First-principles data

PBEsol+DMFT predicts that RuIrO4 (Pmn21) (+1.2% biaxial strain in the (001) plane) has a largest local d moment surviving at long times in the paramagnet of 0.374 μ_B, a maximum equal-time d-shell moment of 1.525 μ_B and a mass enhancement m*/m of 1.219.

EAM (force field) predicts that FeCo2Pt4Ni (P2/m) (-1% biaxial strain in the (100) plane) has an atomic volume of 13 Å^3/atom.

r2SCAN meta-GGA predicts that BeMg₃Te₄ (P4̄m2, no. 115) has an atomic volume of 31 Å^3/atom.

HSE06 hybrid DFT gives NpPt (Cmcm, no. 63) (+1% biaxial strain in the (001) plane) a total magnetic moment per atom of 2.1 μ_B/atom.

RPA@r2SCAN gives ZnPtSn (F4̄3m, no. 216) an E_form of -0.5 eV per atom.

DFT-LDA gives CrF₅ (C2/m, no. 12) a total magnetic moment per atom of 0.2 μ_B/atom.

r2SCAN meta-GGA predicts that Ga₃AlP₂As₂ (Fmm2, no. 42) has a computed energy band gap of 1.6 eV.

r2SCAN meta-GGA gives Fe₄SnC₂Se (P6̄m2, no. 187) a crystallographic density Dx of 7.670 g/cm³, a ⟨dNN⟩ of 2.156 Å, an a-axis lattice constant of 3.097 Å, a cell length c of 11.60 Å and a Fe-site bond length averaged over the 3 nearest neighbours of 2.010 Å.

EAM (force field) gives W2Mo (Cmcm) (+2.4% biaxial strain in the (001) plane) an atomic volume of 16 Å^3/atom.

r2SCAN meta-GGA predicts that 3R-AgGaO₂ (+0.8% uniaxial strain along [0001]) has a total energy per atom referenced to zero strain of 0.929 meV atom⁻¹ and a uniaxial normal stress (compression negative) of 3.254 GPa.

rVV10 predicts that NbSnPtTe₆ (R3, no. 146) has an atomic volume of 31 Å^3/atom.

r2SCAN meta-GGA predicts that AlPS₂Se₂ (P1, no. 1) has an atomic volume of 25 Å^3/atom.

MACE-MPA-0 (machine-learned potential) gives W₄Ni₃ (P6/mmm, no. 191) an isotropic shear modulus μ (Hill approximation) of 105.8 GPa, a modulus of elasticity (Hill average) of 281.7 GPa, an elastic stiffness c11 of 424.4 GPa, an elastic stiffness c12 of 196.5 GPa, an elastic stiffness c13 of 185.5 GPa and an elastic stiffness c33 of 531.8 GPa.

HSE06 hybrid DFT gives Sc2TiNbGe2 (P-4m2) a computed energy band gap of 0.0 eV.

DFT-LDA predicts that C₁₄H₁₄Br₂N₂OZn (P1̄, no. 2) (remark: doubtful: it includes the strain energy of another functional's geometry) has an E_form of -0.2 eV per atom.

DFT (PBEsol) predicts that In₂Ru (P4/mmm, no. 123) has an atomic volume of 21 Å^3/atom.

DFT (PBEsol) predicts that Tl₂GeSe₃ (P1̄, no. 2) (+1.5% biaxial strain in the (001) plane, other dimensions held) has a CBM effective mass of 0.35 m₀.

TPSSh predicts that Co₈P₈Te₅Se₃ (P1, no. 1) (-3% biaxial strain in the (001) plane) has a computed energy band gap of 1.0 eV.

r2SCAN meta-GGA gives Ru2Cu7 (Immm) a near-Fermi-level density of states (DOS, window half-width ≈ 0.2 eV) of 0.387 states/eV per atom, an isotropic shear modulus μ (Hill approximation) of 75.91 GPa, a modulus of elasticity (Hill average) of 200.9 GPa, a Poisson's ratio (Hill) of 0.323, a polycrystalline P-wave velocity of 5.423 km s⁻¹ and a polycrystalline shear wave velocity of 2.773 km s⁻¹.

r2SCAN meta-GGA predicts that La₂CuO₄ (Cmce, no. 64) (+1.5% biaxial strain in the (001) plane) has an a-axis lattice constant of 5.391 Å, a unit cell dimension b of 13.32 Å, a cell length c of 5.373 Å, a crystallographic density Dx of 6.978 g/cm³, a ⟨dNN⟩ of 2.159 Å and a shortest La–neighbor distance in the first coordination shell of 2.348 Å. In the lab, La2CuO4 (Cmce) shows a = 5.352, b = 13.157, c = 5.4 Å (diffraction, on the paper's own axes). In the lab, unstrained La2CuO4 (Cmce) shows a density of 7.03 g/cm³ (single crystal, annealed in N2).

rev-vdW-DF2 predicts that Ga₅Al₃Se₅S₃ (P3m1, no. 156) has an E_form of -0.7 eV per atom.

r2SCAN+SOC predicts that LiIn₂BiSe₂ (I4̄m2, no. 119) has a near-Fermi-level density of states (DOS, window half-width ≈ 0.2 eV) of 0.025 states/eV per atom.

r2SCAN meta-GGA gives KGaS2 (I-42d) an E_form of -1.2 eV per atom.

HSE06+D3(BJ) predicts that CH₃Cl (P2₁/c, no. 14) (at 2 GPa) has a computed minimum direct band gap of 7.002 eV and a hole conductivity effective mass (directional harmonic mean) of 2.229 m₀.

r2SCAN meta-GGA gives Cu2AgIn4 (R-3m) an atomic volume of 21 Å^3/atom.

r2SCAN+SOC gives LaIrPd (Imma, no. 74) (+3% biaxial strain in the (001) plane) a near-Fermi-level density of states (DOS, window half-width ≈ 0.2 eV) of 0.595 states/eV per atom.

MACE-MPA-0 (machine-learned potential) predicts that V₃NiN (Pm3̄m, no. 221) (remark: without LO-TO splitting) has a highest-frequency Γ mode without LO–TO splitting of 606 cm⁻¹.

r2SCAN+D3(BJ) predicts that C₃₄H₄₂N₆NiS₄ (P1̄, no. 2) (at 1 GPa) has a lowest zone-centre optic mode frequency (negative when imaginary) of 38.94 cm⁻¹.

r2SCAN meta-GGA gives ZnCdTe₂ (P4̄m2, no. 115) (+1.5% uniaxial strain along [110]) a computed minimum direct band gap of 1.324 eV.

DFT (PBEsol) predicts that Pb₂SnSTe₂ (I4/mmm, no. 139) (at 1.5 GPa) has an atomic volume of 30 Å^3/atom.

HSE06+D3(BJ) predicts that MnIrO₄ (Pmc2₁, no. 26) (remark: doubtful) has a total magnetic moment per atom of 0.3 μ_B/atom.

DFT-LDA gives K₂NbCl₂Br₄ (C2/m, no. 12) (at 1.5 GPa) a near-Fermi-level density of states (DOS, window half-width ≈ 0.2 eV) of 0.942 states/eV per atom.